PbBrF [P4/nmm] | AM05 | a 4.134 Å | lattice parameter c 7.889 Å [experiment: a = 4.18, c = 7.59 Å]
CeB4 [P4/mbm] | r2SCAN-L | atomic volume 10.5 Å3/atom [experiment: volume = 10.64 Å³/atom (diffraction)]